Simulation summary

Formula	Space group	Case	Functional	Remark	Result	measured
In2Ga2AlP5	Imm2	(010) surface, 7.9 Å film	optB88-vdW	-	ionisation energy 5.35 eV	-
Cu2SrSb2(100) slab	P4/nmm, no. 129	9.1 Å thin film	PBEsol+D3(BJ)	-	electronic density of states near the Fermi level (within about 0.2 eV) 0.440 states/eV per atom	-
Ba5P4(100) slab	Pnma, no. 62	8.3 Å thin film	CHGNet 0.3.0+D3(BJ) (machine-learned potential)	doubtful	surface formation energy 0.33 J m⁻²	-
Ni2PdPtSi4	Pm, no. 6	-	GGA-PBEsol	-	length of lattice vector a 5.347 angstrom; b 3.418 angstrom; unit-cell parameter c 5.800 angstrom; volumetric mass density 8.320 g/cm³; average nearest-neighbor distance 2.321 angstrom; β (conventional cell) 90.05 °	-
PtReS2Te2	Imm2, no. 44	-	GGA-PBE	-	electronic density of states near the Fermi level (within about 0.4 eV) 0.464 states/eV per atom	-
CrB-type NiZr(110) slab	-	9.4 Å thin film	MACE-MPA-0 (machine-learned potential)	-	surface formation energy 1.87 J m⁻²	-
SnPb5Se6	P2/m, no. 10	Ag_Pb center (site 3 of 3), site fraction 1/10	GGA-PBE	-	length of lattice vector a 7.466 angstrom; b 4.335 angstrom; unit-cell parameter c 10.66 angstrom; average nearest-neighbor distance at the 6-coordinate dopant site 2.950 angstrom; ΔV/V (per-atom volumes) -3.184 %	-
Co2Ir	P-3m1, no. 164	-	GGA-PBE	-	elastic stiffness constant C12 165.2 GPa; elastic stiffness constant C13 114.9 GPa; elastic stiffness constant C33 411.4 GPa; elastic stiffness constant C44 104.6 GPa; largest on-site spin moment 1.726 μ_B; isotropic Poisson ratio (VRH) 0.270	-
2H-TaS2	-	neutral Va_S center, supercell of 24 atoms, under sulfur-rich conditions	PBE+D3(BJ)	-	defect formation energy 2.95 eV	-
Bi2Te3	R-3m, no. 166	sheet, layer count 1	PBEsol+D3(BJ)	-	electron affinity 4.17 eV	Bi2Te3 (R-3m): electron affinity = 5.2 eV
NiZr6Te2	P-62m, no. 189	Hf_Zr center (14-fold site), 8.33% Hf substitution	AM05	-	electronic density of states near the Fermi level (within about 0.4 eV) 0.680 states/eV per atom	-
PtCoMo2Si8	P2/m, no. 10	-	LDA	-	volumetric mass density 6.371 g/cm³; average nearest-neighbor distance 2.356 angstrom; length of lattice vector a 6.466 angstrom; b 3.676 angstrom; unit-cell parameter c 7.685 angstrom; β (conventional cell) 106.9 °	-
ordered Ga0.25Al0.75N	P3m1, no. 156	Ge_Ga center, site fraction 1/4	GGA-PBEsol	-	calculated maximum gap around the Fermi energy 3.048 eV; calculated electronic gap between occupied and empty levels 0.000 eV	Ga0.25Al0.75N (alloy, wurtzite, P63mc): band gap = 5.25 eV (film, 300 K, deep-UV photoluminescence)
Sn3MgO4	Pmm2, no. 25	-	MACE-MPA-0+D3(BJ) (machine-learned potential)	-	B0 47 GPa	-
PdNiGe	P4/nmm	Co substituting for Ni, 12.5% Co	GGA-PBEsol	-	length of lattice vector a 3.578 angstrom; unit-cell parameter c 6.221 angstrom; average nearest-neighbor distance at the 8-coordinate dopant site 2.432 angstrom; ΔV/V (per-atom volumes) -0.135 %	-
α-Si3N4	-	O_N center (site 1 of 4), site fraction 1/16	GGA-PBE	-	calculated maximum gap around the Fermi energy 2.946 eV; calculated electronic gap between occupied and empty levels 0.000 eV	undoped Si3N4 (P31c): optical gap = 5.6 eV (powder, diffuse reflectance edge)